Be2Ge2PSbAs2 [P1], P1-type order, 67% pairs of dissimilar atoms
functional: TASK
remark: doubtful: a label or description may not fit the structure that was computed
computed band gap: 0.85 eV

intermetallic IrAgCu2Al4 [P3m1], +1.6% uniaxial strain parallel to [0001]
functional: optB88-vdW
computed band gap: 0.00 eV

ZrW2TaSi4 [C2/m]
functional: PET-OMat-S (machine-learned potential)
formation energy: -0.07 eV per atom

Fe6BN2 [P-31m], at 15 GPa
functional: SOGGA
density of electronic states g(E) within roughly 0.2 eV on either side of the Fermi level: 1.126 states/eV per atom
spin polarization ratio near the Fermi energy: -46.16 %
maximum site-projected spin moment: 1.341 Bohr magnetons

intermetallic ZrNb6Au [Amm2], in the TaNb6Au lattice
functional: DFT (PBEsol)
density of electronic states g(E) within roughly 0.2 eV on either side of the Fermi level: 0.873 states/eV per atom

MgGeAl2In2O8 [Cm]
functional: hybrid DFT (HSE06)
computed band gap: 2.87 eV

Ta4CoNi3Si4 [Pmm2]
functional: PET-OMat-S (machine-learned potential)
remark: doubtful: the cell is unstable against strain in DFT
modulus of rigidity (Hill average): 55.48 GPa
polycrystalline Young's modulus (Hill): 149.7 GPa
Poisson's ratio from the Hill-averaged bulk and shear moduli: 0.350
longitudinal acoustic velocity (polycrystalline average): 4.973 km/s
transverse wave speed c_T in a polycrystalline solid: 2.391 km/s
Debye temperature from elastic constants: 322.6 K

intermetallic Au8Ag [I4/mmm], [110] axis strained by +1%, remaining dimensions unchanged
functional: hybrid DFT (HSE06)
remark: doubtful
density of electronic states g(E) within roughly 0.2 eV on either side of the Fermi level: 0.238 states/eV per atom

V2Ta3Si4 [P21/c]
functional: hybrid DFT (HSE06)
computed band gap: 0.00 eV

zinc nitride (ZnN6) [C2], at 4 GPa
functional: TPSSh
computed band gap: 3.80 eV

intermetallic Ba8Cu3Ag3Zn2 [P1]
functional: DFT (PBEsol)
density of electronic states g(E) within roughly 0.4 eV on either side of the Fermi level: 0.779 states/eV per atom

intermetallic Ta4TiVFe2 [P4/mmm]
functional: MACE-MPA-0 (machine-learned potential)
lowest q = 0 optical phonon frequency ν_opt (minus sign if imaginary): 55.94 1/cm

Mn5Co3PtNi [P4mm]
functional: DFT (LDA)
density of electronic states g(E) within roughly 0.2 eV on either side of the Fermi level: 0.865 states/eV per atom
spin polarization ratio near the Fermi energy: 47.98 %
maximum site-projected spin moment: 3.232 Bohr magnetons

Mg5ZnS2Te4 [Cm]
functional: DFT (r2SCAN)
formation energy: -1.12 eV per atom

molybdenum tin selenide (Mo15Sn2Se19) [R-3c], -3% (0001) biaxial strain, out-of-plane dimension fixed
functional: DFT (r2SCAN)
computed band gap: 0.00 eV

HgZn4SeTe4 [Cm], at 1.5 GPa
functional: DFT (PBEsol)
m_h* (harmonic average over directions): 0.373 m0

C6F4Cl2 [P21/c]
functional: r2SCAN+D3(BJ)-ATM
remark: doubtful
m_h* (harmonic average over directions): 4.852 m0

intermetallic Co6PtPd [P4/mmm]
functional: r2SCAN+rVV10
density of electronic states g(E) within roughly 0.2 eV on either side of the Fermi level: 0.761 states/eV per atom
spin polarization ratio near the Fermi energy: -66.53 %
maximum site-projected spin moment: 2.015 Bohr magnetons

Sc4Li4Te7Se [R3m]
functional: GW (G₀W₀@r2SCAN)
computed band gap: 1.47 eV

intermetallic FePt4Ni4 [I4/mmm]
functional: EAM (force field)
remark: without LO-TO splitting
highest Γ-point phonon frequency: 253 1/cm

zirconium copper arsenide (Zr3CuAs) [Cmcm]
functional: DFT (LDA)
density of electronic states g(E) within roughly 0.2 eV on either side of the Fermi level: 0.851 states/eV per atom

intermetallic Fe7Ni3 [C2/m]
functional: DFT (LDA)
remark: doubtful: it includes the strain energy of another functional's geometry
formation energy: 0.05 eV per atom

europium (Eu) [P63/mmc]
functional: MVS
density of electronic states g(E) within roughly 0.2 eV on either side of the Fermi level: 1.063 states/eV per atom
average Fermi velocity: 3.127 10⁵ m/s
spin polarization ratio near the Fermi energy: 44.59 %
maximum site-projected spin moment: 6.953 Bohr magnetons
experimental value: Eu (phase not stated): ordered moment = 5.9 μB (for Eu, 4.2 K, neutron diffraction)

intermetallic Co2Pd2Cu3 [Imm2], +2% uniaxial strain parallel to [100]
functional: DFT (r2SCAN)
density of electronic states g(E) within roughly 0.2 eV on either side of the Fermi level: 0.640 states/eV per atom
spin polarization ratio near the Fermi energy: -54.97 %
maximum site-projected spin moment: 2.167 Bohr magnetons
strain energy: 1.283 meV/atom
σ_uniaxial (tensile > 0): 1.897 GPa

intermetallic PdPt6Au2In3 [P3m1]
functional: MACE-MPA-0 (machine-learned potential)
volume: 17.3 Å^3/atom

CaCdPH [R-3m], in the CaZnPH lattice
functional: MACE-MPA-0+D3(BJ) (machine-learned potential)
bulk modulus B: 84 GPa

intermetallic Ni3HgAl2 [P4/mmm], in the Ni3ZnAl2 lattice
functional: DFT (r2SCAN)
density of electronic states g(E) within roughly 0.2 eV on either side of the Fermi level: 0.409 states/eV per atom

TiRuIr2Si5 [P3m1], on the lattice of TiRuNi2Si5
functional: WC
computed band gap: 0.00 eV

KHBr2 [R-3m]
functional: DFT (PBEsol)
lowest q = 0 optical phonon frequency ν_opt (minus sign if imaginary): 53.67 1/cm
direction-averaged optical dielectric constant: 2.404
long-wavelength index of refraction (isotropic average): 1.551
optical birefringence (extraordinary minus ordinary): 0.267

Cd5S2Se2Te [P1]
functional: DFT (LDA)
remark: doubtful: it includes the strain energy of another functional's geometry
ΔE vs. C2/m order: -0.265 meV/atom

LaSb [F-43m]
functional: rSCAN
remark: doubtful: it includes the strain energy of another functional's geometry
formation energy: -0.96 eV per atom
experimental value: LaSb (Fm-3m): formation enthalpy = -261.1 kJ/mol (300 K, direct-reaction isoperibol calorimetry)

intermetallic Y4Ir7Pb6 [Im-3m], -0.5% uniaxial strain parallel to [001]
functional: DFT (PBEsol)
volume: 20.1 Å^3/atom